DFT results

The (111) facet of yttrium hexaboride in #221 (9.5 Å film) was studied in PBE, where its work function equals 4.35 eV. As measured, YB6 (Pm-3m) has a work function of 2.22 eV (Richardson work function, thermionic emission). The (001) facet of B4Co2Mo in #71 (12.4 Å film) was studied in PBE, where its work function equals 5.00 eV. The (11-20) facet of COW2 in #156 (5.9 Å film) was studied in PBEsol, where its work function equals 4.31 eV. A sheet of LaTe3 in Cmcm (2 layers) was studied in LDA, where its work function equals 5.36 eV. Experiment gives LaTe3 (Cmcm) a work function of 4.7 eV (film, 20 nm, (010) face, Kelvin probe force microscopy immediately after exfoliation). The (001) facet of gamma-CuTi in #129 (5.9 Å film) was studied in PBE, where its work function equals 4.13 eV. Within PBEsol, a (110) thin film of InN2Sc (about 9 Å thick ({100} on the underlying cubic axes), with Ga for the outermost Sc) is found to have a work function of 4.60 eV. Within PBEsol, the (111) surface of Cu in Fm-3m (4.1 Å film) is found to have a work function of 4.85 eV. In experiments on it, the work function is 4.94 eV (fcc, single crystal, (111) face, photoemission). The (110) facet of GeRu in #221 (4.3 Å film) was studied in r²SCAN, where its work function equals 4.64 eV. The (100) surface of ZrPtGe2 in Pmn21 (4.1 Å film) was studied in r²SCAN, where its work function equals 4.59 eV. A (001) thin film of CoRh (about 8 Å thick ({10-11} on the underlying hexagonal axes), with Pt for the outermost Co) was studied in r²SCAN (remark: doubtful), where its work function equals 5.14 eV. The (100) facet of GePd2Si in #31 (3.5 Å film) was studied in rev-vdW-DF2, where its work function equals 4.93 eV. The (001) facet of cubic zirconium carbide (11.8 Å film) was studied in r²SCAN, where its work function equals 4.09 eV. When ZrC (Fm-3m) is measured, the work function is 3.8 eV. The (11-20) surface of RhPt in R-3m (6.8 Å film) was studied in RPBE, where its work function equals 4.75 eV. A (100) thin film of Ge2Si2TaW (about 8 Å thick (on the ordered crystal's own axes)) was studied in rev-vdW-DF2, where its work function equals 4.51 eV. A (110) thin film of GaMn (about 9 Å thick ({100} on the underlying cubic axes)) was studied in LDA, where its work function equals 4.67 eV. A (110) thin film of GeSiW (about 14 Å thick, with Ti for the outermost Ge) was studied in r²SCAN (remark: doubtful), where its work function equals 4.54 eV. Within PW91, the (010) facet of Si2TiZr in #31 (6.8 Å film) is found to have a work function of 2.78 eV. Within r²SCAN, a two-dimensional crystal of hexagonal graphite (carbon) (3 layers) is found to have a work function of 4.30 eV. Measurements on C (graphene monolayer, P63/mmc) find a work function of 4.65 eV (monolayer, ultraviolet photoemission spectroscopy). Within LDA, the (010) facet of MoTi in #67 (6.8 Å film) is found to have a work function of 4.93 eV. Within PBEsol, the (11-20) facet of MoN2Zr in #187 (8.8 Å film) is found to have a work function of 3.84 eV. Within PBEsol, the (110) facet of HgY in #221 (10.4 Å film) is found to have a work function of 3.59 eV. The (001) facet of MnTe2Zn in #58 (6.3 Å film) was studied in PBE, where its work function equals 4.39 eV. Arsenic substituting for selenium (site 3 of 4) in a sheet of CrSe8Ta3 (1 in 24) was studied in LDA, where its work function equals 5.10 eV. Within LDA, the (110) facet of FeMn in #123 (8.6 Å film) (remark: doubtful) is found to have a work function of 4.42 eV.